DFT results

| Compound | Space group | Functional | Remark | Result | observed |
|---|---|---|---|---|---|
| tetragonal LiZnPS4 | No. 82 | r²SCAN | - | computed minimum direct band gap 3.50 eV | - |
| dolomite CaMg(CO3)2 | No. 148 | HSE06 | - | computed minimum direct band gap 7.68 eV | - |
| matlockite-type BaClF | No. 129 | HSE06 | - | computed minimum direct band gap 6.83 eV; computed band gap with SOC 6.78 eV | - |
| palmierite-type Ba3Nb2O8 | No. 166 | HSE06 | - | computed minimum direct band gap 6.22 eV | - |
| orthorhombic SrEr2S4 | No. 62 | HSE06 | 4f levels left out | computed minimum direct band gap 2.72 eV | band gap 3.54 eV (orthorhombic) |
| rhombohedral CdInAsS | No. 160 | HSE06 | - | computed minimum direct band gap 0.92 eV; computed band gap with SOC 0.79 eV | - |
| Ba2CaP2 | Ibam | HSE06 | - | computed minimum direct band gap 1.15 eV | - |
| tetragonal Ba2OTe | No. 129 | HSE06 | - | computed minimum direct band gap 2.65 eV | band gap 2.93 eV (single crystal, optical absorption edge) |
| cubic inverse perovskite Ca3GeO | - | r²SCAN | - | computed minimum direct band gap 0.24 eV | Ca3GeO (Imma): optical gap 0.8 eV (from a Tauc plot for a direct gap, at room temperature, by diffuse reflectance, on a pressed powder) |
| MgZn3Se4 | I-42m | HSE06 | - | computed minimum direct band gap 2.62 eV; computed band gap with SOC 2.48 eV; density ρ 4.65 g cm⁻³; formation energy with respect to competing phases 10 meV/atom | - |
| RaMo2TeO9 | P21 | HSE06 | - | computed minimum direct band gap 4.17 eV; computed band gap with SOC 4.08 eV | - |
| CuCr2O4 | I41/amd | HSE06 | - | computed minimum direct band gap 2.23 eV; density ρ 5.45 g cm⁻³; formation energy with respect to competing phases -6 meV/atom | density 5.4 g/cm³ (tetragonal, 298 K) |
| CoGa2O4 | Fd-3m | HSE06 | - | computed minimum direct band gap 3.75 eV; density ρ 5.99 g cm⁻³; formation energy with respect to competing phases -46 meV/atom | - |
| monoclinic Tl8S3I2 | No. 12 | HSE06 | - | computed minimum direct band gap 1.46 eV | - |
| orthorhombic CsClO4 | - | HSE06 | - | computed minimum direct band gap 7.77 eV | - |
| rhombohedral Li4Sn3O8 | No. 166 | HSE06 | - | computed minimum direct band gap 4.43 eV | - |